RPA@r2SCAN predicts that WRuNi2 [I-4m2, #119] has a formation energy of -0.01 eV per atom.
PET-OMat-S (machine-learned potential) predicts that TiTa2W3N6 [P3m1, #156] has an elastic constant C44 of 130.8 GPa, a Poisson's ratio (Hill average) of 0.278, a longitudinal speed of sound in a polycrystal of 6.322 km/s, a transverse speed of sound in a polycrystal of 3.504 km/s and an elastic Debye temperature of 530.8 K.
DFT (LDA) gives ordered K0.5Rb0.5CaAs0.5Sb0.5 [P4mm, #99] a volume of 34.7 Å³ per atom.
vdW-DF-cx predicts that ordered In0.2Al0.8P0.6As0.4 [Imm2, #44] (remark: doubtful: it includes the strain energy of another functional's geometry) has a formation energy of -0.46 eV per atom.
DFT (r2SCAN) predicts that LiBa2NbO6 [Fm-3m, #225] (remark: doubtful: a missing or small moment may come from starting with too little spin, or none) has a formation energy of -2.51 eV per atom.
MACE-MPA-0 (machine-learned potential) gives Ba2MoCuN [P4/mmm, #123] a volume of 26.7 Å³ per atom.
rev-vdW-DF2 predicts that Au3In [Pm-3m] has a volume of 18.5 Å³ per atom. In experiments on Au3In (Pmmn), the volume is 17.98 Å³/atom (diffraction).
r2SCAN+D3(BJ) gives Cs2LiInF6 [P-3m1, #164] a mean electron effective mass of 0.59 electron masses.
DFT (r2SCAN) predicts that In5N2PAs2 [R3m] has a volume of 22.3 Å³ per atom.
GAM predicts that Ag2CuAsSe4 [I-4, #82] has a computed band gap of 0.00 eV.
mBEEF predicts that CsKSe [F-43m] has a mean electron effective mass of 0.37 electron masses.
DFT (r2SCAN) predicts that Sc2NiZn [Cmmm, #65] has a density of states within about 0.4 eV of the Fermi level of 0.633 states/eV per atom.
rVV10 predicts that NbWSSe3 [P3m1, #156] has a formation energy of -0.72 eV per atom.
DFT-PBEsol predicts that aluminum(III) oxide (Al2O3) [R3m, #160] (biaxial ε∥ = +3%, (0001) plane) has a lowest optical phonon at the zone centre (negative if imaginary) of 214.5 cm⁻¹, a mean lattice thermal conductivity at 300 K of 12.86 W/(m K), a lattice thermal conductivity across the c axis at 300 K of 12.11 W/(m K), a lattice thermal conductivity along the c axis at 300 K of 14.37 W/(m K) and a mean lattice thermal conductivity at 300 K with a single isotope of each element of 12.87 W/(m K). Experiment gives unstrained Al2O3 (alumina) a thermal conductivity of 35 W/(m K). Experiment gives unstrained Al2O3 (corundum, R-3c) a thermal conductivity of 0.3 W/(cm K) (in the basal plane, 298 K) and a thermal conductivity of 0.33 W/(cm K), or 33 W/(m K) (along c, 298 K).
r2SCAN+D3(BJ) gives Sn2PtS3Se3 [P3m1, #156] a lattice constant a of 3.702 Å, a lattice constant c of 17.44 Å, a density of 6.142 g/cm³ and a mean distance to the nearest neighbour of 2.562 Å.
DFT-PBEsol predicts that BaGeF4 [P4/mmm] has a mean electron effective mass of 0.56 electron masses.
DFT (r2SCAN) predicts that Li2CdIn [F-43m, #216] has a formation energy of -0.34 eV per atom.
PET-OMat-S (machine-learned potential) predicts that HfGeO4 [I41/amd] has a shear modulus (Hill average) of 86.93 GPa, a Young's modulus (Hill average) of 228.0 GPa, an elastic constant C11 of 354.5 GPa, an elastic constant C12 of 78.45 GPa, an elastic constant C13 of 134.5 GPa and an elastic constant C33 of 429.4 GPa.
RPA@r2SCAN predicts that CsK2As [Fm-3m, #225] has a formation energy of -0.43 eV per atom.
PET-OMat-S (machine-learned potential) gives Mo6PtGa [Pm-3, #200] (remark: without LO-TO splitting) a highest zone-center phonon frequency of 254 cm⁻¹.
r2SCAN+rVV10+SOC predicts that ZrSnSe2Te2 [P3m1, #156] (keeping the ZrTiSe2Te2 lattice) has a density of states within about 0.2 eV of the Fermi level of 0.232 states/eV per atom.
MACE-MPA-0 (machine-learned potential) gives RbSiH2 [C2, #5] a shear modulus (Hill average) of 5.46 GPa, a Young's modulus (Hill average) of 14.16 GPa, a Poisson's ratio (Hill average) of 0.296, a longitudinal speed of sound in a polycrystal of 2.989 km/s, a transverse speed of sound in a polycrystal of 1.607 km/s and an elastic Debye temperature of 188.7 K.
DFT-PBEsol predicts that Sr4PbTeSe4 [I4/m, #87] has a lowest optical phonon at the zone centre (negative if imaginary) of 45.66 cm⁻¹, a mean electronic relative permittivity of 7.585, a long-wavelength refractive index (mean over directions) of 2.754 and a birefringence (extraordinary less ordinary index) of 0.545.
DFT (r2SCAN) gives ZrTaGaC [P-3m1, #164] a lowest optical phonon at the zone centre (negative if imaginary) of 66.73 cm⁻¹.